Computed values

## SOCl2 (space group P21/m)
rev-vdW-DF2 results
calculated band gap: 3.10 eV

## Pd₂LaBaP₂ (space group P3̄m1), ε_biax = -3.6% in the (0001) plane
MS2 results
mean density of states in a window of roughly ±0.2 eV centred on E_F: 0.302 states/eV per atom

## Nb₂SSeTe₂ (space group P3m1), ε_biax = +1% in the (0001) plane
SCAN+rVV10 results
mean density of states in a window of roughly ±0.4 eV centred on E_F: 0.725 states/eV per atom

## Al₇Mo₆ (space group R3̄m)
r2SCAN+D3(BJ) results
volume: 14.6 Å³ per atom

## fergusonite NbYO₄ (space group C2/c), ε_biax = -0.75% in the (010) plane
HSE06 results
a: 6.981 Å
lattice constant b: 11.03 Å
lattice constant c: 5.028 Å
crystallographic density D_x: 5.628 g cm⁻³
average distance from each atom to its closest neighbor: 1.938 Å
shortest bond length from Nb to its first coordination sphere: 1.840 Å
measured: NbYO4 (C2/c): a = 7.645, b = 10.999, c = 5.317 Å (structure refinement by Weitzel & Schröcke, on the paper's own axes); unstrained NbYO4 (β-fergusonite, C2/c): density = 5.57 g/cm³ (calculated from cell)

## Zr4AuHgC2 (space group P-6m2)
r2SCAN results
crystallographic density D_x: 9.326 g cm⁻³
average distance from each atom to its closest neighbor: 2.490 Å
a: 3.347 Å
lattice constant c: 14.44 Å
mean distance between the zirconium site and the 3 closest atoms: 2.315 Å

## AlMnNb₆ (space group Pm3̄)
HISS results
mean density of states in a window of roughly ±0.2 eV centred on E_F: 0.387 states/eV per atom

## Ga₂Au₂Ni₃ (space group R3̄m)
PBEsol results
E_f: -0.23 eV/atom